| Crystal | Symmetry | Functional | Volume [Å³/atom] | measured |
|---|---|---|---|---|
| Hf2Al | I4/mcm, no. 140 | PBEsol | 19.8 | - |
| Cu3Ga3Te4Se2 | C2 | r²SCAN+rVV10 | 25.1 | - |
| SrNb2O4 | Pbcm, no. 57 | r2SCAN | 13.4 | - |
| chalcopyrite copper aluminium disulphide | - | r2SCAN | 18.3 | volume = 18.38 Å³/atom (diffraction) |
| NiCu47Sn16 | Cm | r2SCAN | 14.0 | - |
| Sc2CoSi2 | C2/m, no. 12 | r2SCAN | 16.1 | - |
| DyPtGa2 | Cmcm, no. 63 | r2SCAN | 18.2 | - |
| Ag7CuAl8O16 | P-6m2, no. 187 | HSE06 | 10.9 | - |
| Ba2AlGe2 | C2/m, no. 12 | r2SCAN | 34.0 | - |
| Y3Fe2Ga3O12 garnet | - | r²SCAN+U | 11.8 | - |
| AsSe2 | C2, no. 5 | r²SCAN+D4 | 27.0 | - |
| Cs4LaSc3P8S28 | C2, no. 5 | HSEsol | 26.8 | - |